We ran BEEF-vdW on SrCuTeO6 in P312 and found that its net magnetization is 0.11 Bohr magnetons per atom.

When rhombohedral VScB2O6 in R-3 is calculated with DFT-PBEsol, the atomic volume is 9.4 Å3/atom.

We ran DFT-r2SCAN on tetragonal CuBaPS4 in I-4 and found that its single-crystal elastic constant C33 is 31.68 GPa, its single-crystal elastic constant C44 is 7.52 GPa, its ν_VRH is 0.373, its longitudinal acoustic velocity (polycrystalline average) is 3.838 km s⁻¹, its shear sound speed (polycrystalline) is 1.729 km s⁻¹ and its Debye characteristic temperature from elastic data is 195.5 K.

We ran DFT-r2SCAN on rock-salt calcium oxide in Fm-3m (-1.2% biaxial strain in the (110) plane) and found that its directional harmonic mean hole mass ⟨1/m_h*⟩⁻¹ is 0.905 mₑ, its strain energy is 3.192 meV atom⁻¹ and its mean in-plane normal stress in the tension-positive convention is -3.144 GPa.

We ran PET-OMat-S+D3(BJ) (machine-learned potential) on tetragonal CClN in I4mm (at 3 GPa) and found that its atomic volume is 18.4 Å3/atom. As measured, CClN (Pmmn) at ambient pressure has a volume of 21.63 Å³/atom (diffraction).

We ran DFT-r2SCAN on trigonal indium gallium aluminum nitride (In6GaAlN8) in P3m1 (+2.4% biaxial strain in the (0001) plane) and found that its theoretical lowest direct band-gap energy E_dir is 0.588 eV.

When trigonal tantalum tungsten vanadium sulfide (TaWV2S8) in P3m1 is calculated with HSE06+D3(BJ), the theoretical bandgap is 0.00 eV.

When Co2Pt2Cu3 in C2/m (+0.75% biaxial strain in the (001) plane) is calculated with DFT-PBEsol, the unit cell dimension a is 11.00 Å, the b-axis lattice constant is 2.674 Å, the cell parameter along the c axis is 6.367 Å, the density is 13.30 g/cm³, the average nearest-neighbor distance is 2.506 Å and the distance from copper to the closest atom in its first coordination shell is 2.476 Å.

We ran vdW-DF3-opt2 on θ-tantalum nitride in P-6m2 (-1.2% biaxial strain in the (10-10) plane) and found that its atomic volume is 10.6 Å3/atom. Experimentally, unstrained TaN (P-6m2) has a volume of 10.78 Å³/atom (diffraction).

We ran PBEsol+DMFT on tetragonal Fe9Co2Pd intermetallic in P4/mmm and found that its maximum long-time d-shell magnetic moment in the paramagnetic phase is 2.191 μB and its maximum instantaneous local moment of a d shell is 2.556 μB.

When Sc3PtZn2 in P-3m1 is calculated with DFT-PBEsol, the N(E) within ~0.2 eV of E_F is 0.674 states/eV per atom.

When tetragonal TiW4 intermetallic in I4/m is calculated with HISS, the atomic volume is 15.7 Å3/atom.

We ran DFT (LDA) on orthorhombic lanthanum nickel copper germanide (La2NiCuGe4) in Amm2 (remark: doubtful: it includes the strain energy of another functional's geometry) and found that its formation energy from the elements is -0.76 eV atom⁻¹.

When trigonal GaBN2 in P3m1 is calculated with rev-vdW-DF2, the theoretical bandgap is 0.00 eV.

We ran Stillinger-Weber (force field) on Zn7S5SeTe in R3m (+1.5% uniaxial strain along [0001]) and found that its strain energy is 1.378 meV atom⁻¹ and its uniaxial stress σ (positive in tension) is 1.338 GPa.

We ran RPA@r2SCAN on hexagonal barium silver germanide (BaAg2Ge3) in P6/mmm and found that its formation energy from the elements is -0.10 eV atom⁻¹.